Calculated properties

Experiment gives CdP2 (P43212) a refractive index of 3.281 (single crystal, at 632.8 nm, along c, 293 K).
Task: estimate the r2SCAN with independent particles and G0W0's gap, at long wavelengths result for β-CdP2 (space group P43212) (on the r2SCAN structure).
Answer: index of refraction 2.88 and birefringence magnitude 0.0578